DFT results

PBEsol run on SnGeO4 (space group P-421m) finished: volume per atom = 10.8 Å³ per atom
r2SCAN+rVV10 run on ScGe2SbS5 (space group #156) finished: hole effective mass (harmonic mean over directions) = 1.212 mₑ
PBE run on Cr4AlCuS8 (space group #119), Cd replacing Cr (Cd(Cr)), 1 in every 8 substituted finished: net μ_spin per cell = 20 Bohr magnetons, maximum spin magnetic moment on a single atom = 2.667 Bohr magnetons
r2SCAN run on Nb2CN (11-20) (space group #156), 6.5 Å thick layer finished: calculated electronic band gap = 0.00 eV
LDA run on InSc2YN4 (space group #119) finished: calculated electronic band gap = 0.62 eV
LDA run on Si2GeSn (space group #156), neutral Si on the Ge site (Si(Ge)), supercell size: 36 atoms, reference: pure elements (remark: doubtful: it includes the strain energy of another functional's geometry) finished: defect formation energy = 0.17 eV
PBE run on lead zirconate titanate 50/50 (space group #38) (remark: doubtful) finished: hole effective mass (harmonic mean over directions) = 0.599 mₑ, transverse elastic wave velocity in the polycrystal = 1.731 km s⁻¹, Debye temperature Θ_D from the average sound velocity = 238.1 K
HSE06@PBE run on Ga2Al3InN6 (space group #1) finished: calculated electronic band gap = 3.60 eV
MACE-MPA-0 (machine-learned potential) run on Al2Sc3N5 (space group #12) finished: enthalpy of formation = -1.58 eV per atom
PBE run on C16 CuAl2 (101), 9.5 Å thick layer finished: DOS within ~0.2 eV of E_F = 0.396 states/eV per atom
PBEsol run on Al3GaO6 (space group #146), Pb replacing Ga (Pb(Ga)), 1 in every 4 substituted finished: net μ_spin per cell = 0.978 Bohr magnetons, maximum spin magnetic moment on a single atom = 0.265 Bohr magnetons
PET-MAD-S 1.6 (machine-learned potential) run on Zn2BeS3 (space group #156) finished: volume per atom = 17.9 Å³ per atom
PBE run on ZrHfN2 (space group #187) finished: enthalpy of formation = -1.71 eV per atom
LAK run on SnSSe (space group #156), 2D form, 1 monolayer finished: calculated electronic band gap = 1.53 eV; vs observed: SnSSe (alloy, P-3m1): band gap 1.59 eV (nanostructure, diffuse reflectance)
PBE run on Sn2ZnO3, neutral O vacancy (next to 1 Sn and 3 Zn) in a sheet, 36-atom cell, from the pure elements finished: defect formation energy = 3.24 eV
HSE06 run on SiC (space group Cmc21), In substituting for Si (site 2 of 2), under +2% of biaxial strain in the (11-20) plane, 25% In (remark: doubtful) finished: calculated maximum gap around the Fermi energy = 0.588 eV, net μ_spin per cell = 0.360 Bohr magnetons, maximum spin magnetic moment on a single atom = 0.162 Bohr magnetons; vs observed: undoped SiC (α (hexagonal), P63mc): band gap 3.0 eV
PBE run on SiSn (space group #160), Bi replacing Sn (Bi(Sn)) (site 4 of 5), 20% Bi-doped (remark: doubtful) finished: DOS within ~0.4 eV of E_F = 0.327 states/eV per atom
PET-OMat-S+D3(BJ) (machine-learned potential) run on PtSnS4 (space group #10), 2D form, 2-layer-thick film finished: cleavage energy E_cl = 0.45 J m-2
HSE06@PBE run on ZnWO4 (space group P2/c), (001) surface, 12.3 Å film finished: calculated smallest valence-to-conduction band gap at the same k-point = 4.830 eV
SevenNet-0 (machine-learned potential) run on InCo6ScN2 (space group #123), neutral missing N atom (V(N)), supercell size: 40 atoms, reference: pure elements finished: defect formation energy = 1.34 eV
rev-vdW-DF2 run on Sn2Ge2S3Te (space group #6) finished: calculated electronic band gap = 0.40 eV
PBEsol run on CoB4 (space group Pnnm) finished: a = 4.537 angstrom, lattice parameter b = 5.306 angstrom, c = 2.932 angstrom, ρ = 4.807 g/cm3, nearest-neighbor distance averaged over all atoms = 1.770 angstrom, shortest interatomic distance d_min = 1.712 angstrom
PBE+D3(BJ) run on VTiTe4 (space group #10) finished: enthalpy of formation = -0.49 eV per atom
PET-OMat-S (machine-learned potential) run on NiAs-type NiBi (space group P63/mmc), (10-10) surface, 14.2 Å film finished: surface energy σ = 0.78 J m-2
MACE-MPA-0 (machine-learned potential) run on SnNi2Sc2 (100) (space group #127), 10.7 Å thick layer finished: surface energy σ = 1.29 J m-2
PBEsol run on Nb2CSn MAX phase, O replacing C (O(C)), 1 in every 8 substituted (remark: doubtful) finished: ΔE_sub = -1.28 eV
PBEsol run on In2AlScO6 (space group #146) finished: Voigt–Reuss–Hill shear modulus = 85.88 GPa, aggregate Young's modulus Y (VRH) = 222.5 GPa, C11 = 330.7 GPa, C12 = 153.2 GPa, C13 = 111.0 GPa, C33 = 247.7 GPa
PBE run on Cu5Ni (010) (space group #12), 7.2 Å thick layer finished: surface energy σ = 1.63 J m-2
r2SCAN+rVV10 run on nickel trialuminide (11-20) (space group #166), 4.3 Å thick layer (remark: doubtful: it includes the strain energy of another functional's geometry) finished: surface energy σ = 1.62 J m-2
PBE run on CoNiSi4 (space group R-3m) finished: a = 3.802 angstrom, c = 37.40 angstrom
PBE+D3(BJ) run on γ-indium(II) selenide finished: a = 4.038 angstrom, c = 24.89 angstrom; vs observed: a = 4.002, c = 24.961 Å (gamma polytype, rhombohedral, X-ray diffraction)
PET-MAD-S 1.6 (machine-learned potential) run on Al6PAs4Sb (space group #156), Si replacing As (Si(As)) (site 3 of 4), 1 in every 16 substituted finished: ΔE_sub = 2.06 eV